Q: What does r²SCAN+rVV10 give for tetragonal LiAlSiTe4 (I-4, tetragonal)?
A: The net spin moment is 0.00 μ_B/atom.

Q: What does r²SCAN give for hexagonal Hf6PtAs2 (P-62m, hexagonal)?
A: The theoretical E_gap is 0.00 eV.

Task: estimate the PBE result for hexagonal Hf3Nb2Si3 (P6_3/mcm, hexagonal).
Answer: net spin moment 0.00 μ_B/atom

Task: estimate the PBEsol+DMFT at 600 K, paramagnetic result for RhVO4H (P2/m) (double counting: following, kelvin: 600).
Answer: DMFT gap in the paramagnetic phase 0.0 eV, effective mass enhancement from dynamical mean-field theory 3.0, linear specific-heat coefficient γ (DMFT, per f.u.) 43.2 mJ/(mol K²), largest long-lived local moment along one axis in paramagnetic DMFT 0.9 Bohr magnetons and maximum root-mean-square z component of the instantaneous local moment in DMFT 1.56 Bohr magnetons

Q: What does PBE give for Sc2Be15Zn2 (R-3m)?
A: The shear modulus G is 114 GPa and the Young's modulus E is 255 GPa.

Q: What does r²SCAN+U+rVV10 give for monoclinic K2NiCoCl6 (P2_1/m, monoclinic)?
A: The density is 3.04 g/cm3 and the E_compound − E_competing phases is 0 meV atom⁻¹.

Q: What does r²SCAN+rVV10 give for orthorhombic LiFe2Cl6 (Fdd2, orthorhombic)?
A: The net spin moment is 0.00 μ_B/atom.

Q: What does r²SCAN give for tetragonal Co2Ni3Zn5 (P4/mmm, tetragonal) (remark: the magnetic order is undecided)?
A: The largest atomic magnetic moment is 1.57 Bohr magnetons and the energetic preference for ferromagnetism over the lowest-lying alternative ordering is -1 meV per magnetic atom.

In experiments on Cs3As (P63cm), the volume is 46.77 Å³/atom (293 K, diffraction).
Task: estimate the r²SCAN+rVV10 result for Cs3As (P63cm).
Answer: atomic volume 45.4 Å³/atom

As measured, Ca4TiN4 (P-1) has a volume of 15.77 Å³/atom (diffraction).
Q: What does PBE give for triclinic Ca4TiN4 (P-1, triclinic)?
A: The atomic volume is 15.9 Å³/atom.

Q: What does optB88-vdW give for cubic AcN (Fm-3m, cubic)?
A: The atomic volume is 21.1 Å³/atom.

Q: What does r²SCAN give for orthorhombic YbAgSb (Pnma, orthorhombic)?
A: The theoretical E_gap is 0.00 eV.